Q: What does HSE06@PBE give for cubic In2Ge2O7?
A: The calculated E_gap is 3.03 eV.
When In2Ge2O7 (C2/m) is measured, the band gap is 4.43 eV.

Q: What does HSE06@PBE give for Si2GeO6 (C222) (+1.6% (001) biaxial strain)?
A: The calculated E_gap is 6.50 eV.

Q: What does PBE0 give for kesterite Cu2ZnSnSe4 (-0.75% (001) biaxial strain)?
A: The calculated E_gap is 1.37 eV.
Experimentally, unstrained Cu2ZnSnSe4 (I-4) has a band gap of 1.0 eV.

Task: estimate the SCAN result for In3ScO6 (R3) ([1-100], [11-20] shear strain component = +1.5%).
Answer: calculated E_gap 2.49 eV

Q: What does HSE give for Zn4Te2SSe (C2) (ordered Amm2 structure)?
A: The calculated E_gap is 1.92 eV.

Q: What does PBE+D3(BJ) give for BiSb (F-43m)?
A: The calculated E_gap is 0.00 eV.

Q: What does GW (G0W0 from PBE) give for Ga4P2AsSb (Cm)?
A: The calculated E_gap is 0.79 eV.

Q: What does PBE0@PBE give for a 2D sheet of Zn2NI?
A: The calculated E_gap is 2.44 eV.